Calculated properties

Crystal & Space group & Case & Functional & Remark & V/N [Å3/atom] & experimental value \\
\hline
orthorhombic Ga1 N6 Sc4 Y1 & Cmmm, #65 & (010)-plane biaxial strain: -0.8% & DFT-PBEsol & - & 11.4 & - \\
hexagonal molybdenum mononitride (MoN) & P63/mmc, #194 & - & BLYP & - & 10.6 & MoN (P63mc): volume = 10.01 Å³/atom (diffraction) \\
brookite titania & - & - & GFN1-xTB (tight binding) & - & 9.6 & volume = 10.72 Å³/atom (diffraction) \\
trigonal Cd6 Se1 Te5 & P31m, #157 & (0001)-plane biaxial strain: +0.8% & DFT-PBE & - & 35.5 & - \\
GeSi9 & R3m & - & Tersoff (force field) & - & 20.3 & - \\
TaNbVN3 & P-6m2 & P-6m2 order with 14% unlike pairs & DFT-PBE & - & 10.2 & - \\
cubic silicon nitride & - & (001)-plane biaxial strain: -2.4% & DFT-PBEsol & - & 8.0 & unstrained Si3N4 (P63/m): volume = 10.40 Å³/atom (295 K, diffraction) \\
KBiTi2O6 & Amm2 & - & DFT-PBE & - & 12.8 & - \\
hexagonal Co6 Ge3 Nb1 Si3 & P6mm, #183 & - & PET-OMat-S (machine-learned potential) & - & 12.5 & - \\
orthorhombic Ag2 Au1 Pd1 & Pmm2, #25 & (001)-plane biaxial strain: -2% & EAM (force field) & - & 16.0 & - \\
tetragonal PTO & - & - & DFT (LDA) & doubtful: it relaxed to a cell whose proportions differ from the given one's by over 8% & 12.1 & volume = 12.67 Å³/atom (158 K, diffraction) \\
Mg3ZnO4 & P-43m & -1% biaxial strain in the (001) plane & PBE+D3(BJ) & - & 12.1 & - \\
orthorhombic Mo1 Nb2 S8 W1 & Pmm2, #25 & uniaxial strain ∥ [100]: +1% & PBE+D3(BJ) & - & 18.2 & - \\
tetragonal O6 Ru1 Sn1 Sr2 & P4/mmm, #123 & at a pressure of 8 GPa & DFT-PBE & not the ground state & 12.6 & - \\
TiTaO4 & I-4m2 & - & MACE-MPA-0 (machine-learned potential) & - & 12.5 & - \\
ZnTe & F-43m & +0.75% biaxial strain in the (001) plane & bond-order (force field) & - & 27.5 & unstrained ZnTe (F-43m): volume = 28.22 Å³/atom (diffraction) \\
B2 RuAl & Pm-3m & - & revPBE & - & 13.7 & volume = 13.39 Å³/atom (diffraction) \\
PbZnBiCl & P-6m2 & -1% biaxial strain in the (0001) plane & rev-vdW-DF2 & - & 27.3 & - \\
cubic As4 Co3 F6 O6 & I-43m, #217 & - & PBE+U & - & 14.2 & - \\
trigonal Hf2 N6 Nb3 Ti1 & P3m1, #156 & - & DFT (LDA) & - & 10.4 & - \\
rhombohedral Cd4 Mg1 Te5 & R3m, #160 & - & DFT-PBEsol & - & 34.1 & - \\
orthorhombic Mo3 S8 W1 & Imm2, #44 & - & GFN1-xTB (tight binding) & doubtful: it relaxed to a cell whose proportions differ from the given one's by over 8% & 17.6 & - \\
tetragonal C1 N1 Ti1 Zr1 & P4/mmm, #123 & uniaxial strain ∥ [100]: +1.5% & SevenNet-0 (machine-learned potential) & - & 11.6 & - \\
BaClBr & P4/nmm & - & DFT-PBE & - & 33.1 & - \\